Within HSE, neptunium(IV) bromide (No. 141) is found to have a largest spin moment on one atom of 3.017 μB.
Within OFR2, KNiRhCl6 (potassium nickel rhodium chloride) (No. 162) is found to have a largest spin moment on one atom of 1.369 μB.
When MnS2 (Pa-3) is measured, the ordered moment is 5 μB (for Mn, 4.2 K). manganese disulphide (No. 186) (spins parallel) was studied in HSE, where its largest spin moment on one atom equals 3.381 μB.
Within HSE, Sr3FeNb2O9 (P-3m1) is found to have a largest spin moment on one atom of 3.623 μB.
In the lab, Ni2SiO4 (Pnma) shows an ordered moment of 2.08 μB (for Ni, the larger of two sites' moments, at 2 K, by neutron diffraction, on a powder). Within DD-RSH-CAM, dinickel orthosilicate spinel (+3% biaxial strain in the (001) plane) is found to have a largest spin moment on one atom of 1.816 μB.
MnCdS2 (manganese cadmium sulfide) (No. 115) was studied in LDA (VWN) (remark: not the ground state), where its largest spin moment on one atom equals 4.090 μB.
K2BaMnV2O8 (P-3m1) (-2% biaxial strain in the (11-20) plane) was studied in r2SCAN+SOC, where its largest spin moment on one atom equals 4.433 μB and its largest orbital moment on one atom, in size equals 0.002 μB.
NbCoSe2 (niobium cobalt selenide) (No. 115) (+3.6% biaxial strain in the (001) plane) was studied in HSEsol, where its largest spin moment on one atom equals 1.901 μB.